{"compound": "graphite (carbon)", "space_group": "No. 194", "system": "two-dimensional crystal, 2 layers", "method": "rev-vdW-DF2", "remark": "doubtful", "E_vac − EF [eV]": 4.44, "experiment": "C (graphene, P63/mmc): work function = 4.34 eV (monolayer, film)"}
{"compound": "TiCrSb2", "space_group": "P-3m1", "system": "(10-10) surface, 14.0 Å film", "method": "PET-OMat-S (machine-learned potential)", "surface energy per unit area [J/m²]": 0.93}
{"compound": "cubic FeMo₃", "space_group": "No. 225", "method": "PBEsol", "volume [Å³ per atom]": 14.3}
{"compound": "trigonal Ti₂Si₃C₅", "space_group": "No. 156", "system": "Nb_Ti (site 1 of 2), 16.7% Nb", "method": "PBE", "remark": "doubtful", "calculated widest band gap in the vicinity of the Fermi level [eV]": 0.840}
{"compound": "GaBNP", "space_group": "R3m", "system": "(11-20) surface, 6.4 Å film", "method": "PBE", "electron affinity [eV]": 4.03}
{"compound": "(110) rutile zinc(II) fluoride surface", "system": "13.3 Å film", "method": "PBEsol", "electron affinity [eV]": 5.22}
{"compound": "(010) orthorhombic Pd₅PtGe₃ surface", "space_group": "No. 38", "system": "11.5 Å film", "method": "PBEsol", "avg. NN distance rNN [Å]": 2.474, "geometric slab thickness excluding atomic radii [Å]": 9.840, "minimum nearest-neighbour distance [Å]": 2.403}
{"compound": "caesium chloride (CsCl)", "system": "(001) thin film, about 11 Å thick, with Rb for the outermost Cs", "method": "PBE", "electron affinity [eV]": 1.52}